Calculated properties

| crystal | symmetry | case | theory | remark | result | lab value |
|---|---|---|---|---|---|---|
| CaAuIn2 | Cmcm | (110) surface, 8.4 Å film | DFT-PBEsol | - | vacuum work function 3.16 eV | - |
| Ti5Co3Al2 | P4/mmm | (101) surface, 11.3 Å film | DFT (r2SCAN) | doubtful | nearest-neighbor distance averaged over all atoms 2.574 Å; geometric slab thickness excluding atomic radii 11.05 Å; closest atom–atom distance 2.408 Å | - |
| YZr2N3 | #164 | (11-20) surface, 9.8 Å thin film | DFT-PBEsol | - | theoretical E_g 0.00 eV | - |
| Sn2Ge4Te7 | #166 | Si on the Ge site (site 2 of 2), on 1 of 16 sublattice sites | r2SCAN+rVV10 | - | substitution energy 0.49 eV | - |
| YBr3 (yttrium bromide) | #148 | 2D sheet, 1 ML | HISS | - | theoretical E_g 5.92 eV | - |
| Ca5As3 | #193 | Na on the Ca site (14-fold site), on 1 of 20 sublattice sites | MACE-MPA-0 (machine-learned potential) | - | substitution energy 0.54 eV | - |
| TiGeO4 | #18 | Ga on the Ge site, on 1 of 8 sublattice sites | mBEEF | doubtful: it includes the strain energy of another functional's geometry | substitution energy 1.37 eV | - |
| Sc2Ni6Si | #164 | (0001) surface, 5.3 Å thin film | PET-OMat-S (machine-learned potential) | - | specific surface energy 1.52 J/m2 | - |
| Hf3ZrN3 | R3m | - | hybrid DFT (HSE06) | doubtful: it includes the strain energy of another functional's geometry | ΔH_f -1.55 eV/atom | - |
| Zr4Ag3AuZn8 | Imm2 | - | DFT-PBEsol | - | ΔH_f -0.26 eV/atom | - |
| K2TlAsCl6 | #146 | neutral Tl antisite on the K site (site 1 of 2), relative to the pure elements, supercell of 30 atoms | PET-OMat-S (machine-learned potential) | - | energy of formation 1.92 eV | - |
| Hf2GaN | #194 | neutral Ga interstitial, supercell of 32 atoms | DFT-PBEsol | - | D(E) averaged from about 0.4 eV below to about 0.4 eV above E_F 0.324 states/eV per atom | - |
| Ba4Ta2O9 | #176 | Mg on the Ba site (site 2 of 3), on 1 of 8 sublattice sites | GW (G0W0 from HSE06) | - | theoretical max. energy gap near E_F 5.811 eV; theoretical electronic gap between occupied and empty levels 5.811 eV | - |
| Te2As2Se | #166 | 2D sheet, number of layers: 2 | rVV10 | - | EA 4.52 eV | - |
| Fe6Co3PtNi2 | #44 | neutral Co antisite on the Ni site (next to 4 Co and 8 Fe), relative to the pure elements, supercell of 36 atoms | PET-OMat-S (machine-learned potential) | doubtful: it relaxed to a cell whose proportions differ from the given one's by over 8% | energy of formation 0.11 eV | - |
| NbSe2Cl2 | P-1 | sheet, 1 layer | GW (G0W0 from PBE) | - | theoretical E_g 2.73 eV | - |
| Sc3Au2Ga4 | #12 | Zn on the Ga site (next to 1 Au and 2 Ga), on 1 of 16 sublattice sites | BEEF-vdW | doubtful: it includes the strain energy of another functional's geometry | substitution energy 0.15 eV | - |
| Sc2HfRu3 | P-3m1 | Pd substituting for Ru (next to 1 Hf and 7 Sc), 1 in 18 | DFT (r2SCAN) | - | substitution energy -1.09 eV | - |
| Al8As3Sb5 | #6 | P on the Sb site (site 2 of 4), on 1 of 20 sublattice sites | DFT (LDA) | doubtful: it includes the strain energy of another functional's geometry | substitution energy -0.64 eV | - |
| Pt3Ni4 | #166 | (11-20) surface, 5.3 Å thin film | MEAM (force field) | - | specific surface energy 1.94 J/m2 | - |
| α-AgGaO2 | R-3m | - | SevenNet-0 (machine-learned potential) | - | V/N 12.6 A^3/atom | AgGaO2 (Pna21): volume = 13.59 Å³/atom (293 K, diffraction) |
| Sc2HfIn3 | #123 | - | DFT-PBEsol | - | V/N 21.2 A^3/atom | - |
| Hf3TiTe8 | #166 | - | HSE06+D3(BJ) | doubtful: it includes the strain energy of another functional's geometry | ΔH_f -0.89 eV/atom | - |
| VMo3 | #225 | (110) surface, 6.5 Å thin film | DFT (LDA) | doubtful | D(E) averaged from about 0.2 eV below to about 0.2 eV above E_F 1.208 states/eV per atom | - |